DFT results

With DFT (r2SCAN), we obtain for ZrNb5N6 [Cmmm] (under 3 GPa) a density of states within about 0.4 eV of the Fermi level of 0.426 states/eV per atom.
With DFT (r2SCAN), we obtain for NbW2MoS8 [P3m1] ((0001) biaxial strain, ε = -1.5%) a density of states within about 0.4 eV of the Fermi level of 0.194 states/eV per atom.
Calculations on perovskite SrCoO3 (ferromagnetic) with DFT-PBEsol yield a density of states within about 0.4 eV of the Fermi level of 0.694 states/eV per atom, a spin polarisation near the Fermi level of -71.47 % and a largest spin moment on one atom of 1.843 μB. In experiments on SrCoO3 (cubic perovskite, Pm-3m), the ordered moment is 2.5 μB (single crystal, for Co, high-pressure synthesis).
With DFT-PBEsol, we obtain for Pt2HgTe3 [P-3m1] (-3% biaxial strain in the (0001) plane, other dimensions held) a density of states within about 0.4 eV of the Fermi level of 0.246 states/eV per atom, an energy relative to the unstrained cell of 22.55 meV/atom and a mean in-plane stress, positive in tension of -5.339 GPa.
Calculations on MnPdOSe [Pm] (at the lattice parameters of CrPdOSe) with DFT (r2SCAN) yield a density of states within about 0.4 eV of the Fermi level of 0.462 states/eV per atom and a largest spin moment on one atom of 3.497 μB.
With r²SCAN+rVV10, we obtain for TeCr3O8 [Pm] a density of states within about 0.4 eV of the Fermi level of 0.276 states/eV per atom, a spin polarisation near the Fermi level of 79.65 % and a largest spin moment on one atom of 2.047 μB.
Calculations on CrWFe2Ga4Ge4 [I-42m] with DFT-PBE yield a density of states within about 0.4 eV of the Fermi level of 0.480 states/eV per atom, a spin polarisation near the Fermi level of -19.24 % and a largest spin moment on one atom of 1.684 μB.
With DFT (LDA), we obtain for Co2Si [Pnma] (ferromagnetic) a density of states within about 0.4 eV of the Fermi level of 1.000 states/eV per atom, a spin polarisation near the Fermi level of -14.31 % and a largest spin moment on one atom of 0.470 μB.
With DFT-PBEsol, we obtain for Ta4Nb4SiCN4 [C222] ((001) biaxial strain, ε = -4.5%) a density of states within about 0.4 eV of the Fermi level of 0.391 states/eV per atom, an energy relative to the unstrained cell of 89.36 meV/atom and a mean in-plane stress, positive in tension of -26.68 GPa.
With DFT (r2SCAN), we obtain for ThCr2Si2-type LaCo2P2 [I4/mmm] (spins ferromagnetic) a density of states within about 0.4 eV of the Fermi level of 0.625 states/eV per atom, a spin polarisation near the Fermi level of 26.33 % and a largest spin moment on one atom of 0.577 μB. Experimentally, LaCo2P2 (tetragonal ThCr2Si2-type, I4/mmm) has an ordered moment of 0.44 μB (for Co, neutron powder diffraction).
Calculations on MgNi2P [Pnma] (-1% uniaxial strain along [001]) with DFT-PBE yield a density of states within about 0.4 eV of the Fermi level of 0.389 states/eV per atom.
Calculations on SrCa2Pd3O6 [Cmmm] with DFT-PBE yield a density of states within about 0.4 eV of the Fermi level of 0.405 states/eV per atom.
Calculations on TaMn2 [P63/mmc] (under biaxial strain of +1.6% in the (0001) plane, other dimensions fixed) with DFT (LDA) yield a density of states within about 0.4 eV of the Fermi level of 1.489 states/eV per atom.
Calculations on Mn2FeCoNi12 [Pmmm] with DFT (LDA) yield a density of states within about 0.4 eV of the Fermi level of 1.124 states/eV per atom, a spin polarisation near the Fermi level of -29.57 % and a largest spin moment on one atom of 3.032 μB.
With PW91, we obtain for PbSiGe2 [P3m1] a density of states within about 0.4 eV of the Fermi level of 0.154 states/eV per atom.
Calculations on Sn5Ge11 [Pmm2] ((010) biaxial strain, ε = +0.75%) with DFT (LDA) yield a density of states within about 0.4 eV of the Fermi level of 0.068 states/eV per atom.